DFT results

We ran MACE-MPA-0 (machine-learned potential) on CuPS2 (R3m) and found that its softest optical mode frequency at q = 0 (negative if unstable) is -232.2 cm-1.

When Sn₂ZrS₄Te₂ (P-3m1) ([11-20] axis strained uniaxially by -2.25%) is calculated with rev-vdW-DF2, the volume per atom is 25.5 Å^3/atom.

When WMo₄Si₃ (I4/mcm) is calculated with BEEF-vdW, the calculated Eg is 0.00 eV.

When CeScNi₂Bi₂ (P-4m2) (same cell size and shape as LaCeNi₂Bi₂) is calculated with DFT-r2SCAN, the maximum spin magnetic moment on a single atom is 0.944 μ_B.

When Mg₃Zn₄Te₇ (Cm) is calculated with BEEF-vdW, the average electron effective mass is 0.13 m0.

We ran DFT (LDA) on RhCo₃ (P-6m2) (uniaxially strained by +1% along [0001], zero transverse strain) and found that its net spin moment is 1.31 μB per atom.

When SrMg₂Hg₂ (I4/mmm) (under biaxial strain of +0.8% in the (100) plane) is calculated with DFT-r2SCAN, the lattice constant c is 12.90 Å, the D_calc is 6.761 g/cc, the mean nearest-neighbor separation is 2.997 Å, the shortest bond length from Sr to its first coordination sphere is 3.514 Å and the longest Sr–X distance (X = first-shell neighbor) is 3.972 Å.

We ran r²SCANh on Ba₂Bi₂O₅ (P2₁/c) (at a pressure of 1.5 GPa) and found that its calculated Eg is 2.81 eV.

We ran DFT-PBEsol on CaBiTe2Br (C2/m) and found that its volume per atom is 35.0 Å^3/atom.

When SnIn₂Se₄ (R3m) (ordering with R3m symmetry, 10% of pairs unlike) is calculated with rev-vdW-DF2, the density of states within about 0.4 eV of the Fermi energy is 0.277 states/eV per atom and the ΔE relative to the R-3m ordered structure (40% unlike pairs) is 6.686 meV atom⁻¹.

When LuZrSbO₆ (P312) is calculated with HSE06+BSE, the refractive index at 589 nm including excitonic effects is 2.129.

We ran PET-OMat-S (machine-learned potential) on YFeI (P-3m1) (remark: doubtful: it includes the strain energy of another functional's geometry) and found that its heat of formation is -0.78 eV/atom.

We ran PET-OMat-S (machine-learned potential) on Pb2SnZnSe4 (Pm) and found that its heat of formation is -0.44 eV/atom.

When Hg₃ZnS₄ (Amm2) is calculated with DFT (LDA), the softest optical mode frequency at q = 0 (negative if unstable) is 18.87 cm-1.

When Mn₄FePt₃ (Pmmm) is calculated with DFT-r2SCAN, the net spin moment is 2.43 μB per atom.

We ran DFT-HSE06 on L12 TiIr₃ (at a pressure of 8 GPa) and found that its volume per atom is 13.8 Å^3/atom. In experiments on TiIr3 (Pm-3m) at ambient pressure, the volume is 14.36 Å³/atom (diffraction).

When MgSn₂PbTe₄ (P2/m) is calculated with PET-MAD-S 1.6 (machine-learned potential), the volume per atom is 31.8 Å^3/atom.

When Mn₂B (I4/mcm) (under biaxial strain of +1.5% in the (001) plane) is calculated with DFT-PBEsol, the calculated Eg is 0.00 eV. In experiments on unstrained Mn2B (phase not stated), the band gap is 0 eV (a metal, no gap).

When CdNi₅ (P-62m) is calculated with DFT (LDA), the density of states within about 0.2 eV of the Fermi energy is 1.521 states/eV per atom, the spin polarization P close to the Fermi level is -67.25 %, the maximum spin magnetic moment on a single atom is 0.515 μ_B, the MCA energy (positive for easy-axis anisotropy) is 0.002 meV atom⁻¹, the magnetocrystalline anisotropy constant K (K > 0 for an easy axis) is 0.023 MJ/m³ and the element-resolved orbital moment for the most magnetic element is 0.041 μ_B.

We ran DFT (LDA) on Cu₂ZnSiTe₄ (P1) (remark: doubtful: it includes the strain energy of another functional's geometry) and found that its ΔE vs. I-42m order is 4.226 meV atom⁻¹.

We ran DFT-PBEsol on Ba₂Pt₄GeSb₃ (P-4m2) (under biaxial strain of +1.6% in the (110) plane) and found that its strain energy Es is 4.239 meV atom⁻¹ and its mean in-plane stress σ∥ (positive = tensile) is 1.838 GPa.

We ran DFT-r2SCAN on MnFe₁₁Co₄Pd₂Ni₂ (I4mm) (same cell size and shape as MnFe₁₁Pt₄Pd₂Ni₂) and found that its density of states within about 0.4 eV of the Fermi energy is 0.628 states/eV per atom, its spin polarization P close to the Fermi level is -56.31 % and its maximum spin magnetic moment on a single atom is 3.607 μ_B.

When Au₂InSn (Pmmn) (starting from the Pmmn structure) is calculated with DFT-r2SCAN, the density of states within about 0.2 eV of the Fermi energy is 0.307 states/eV per atom.

When Sr₃TiPbO₇ (I4mm) is calculated with DFT-PBEsol, the softest optical mode frequency at q = 0 (negative if unstable) is -199.7 cm-1, the ⟨ε∞⟩ is 5.110 and the zero-frequency electronic refractive index (directional average) is 2.260.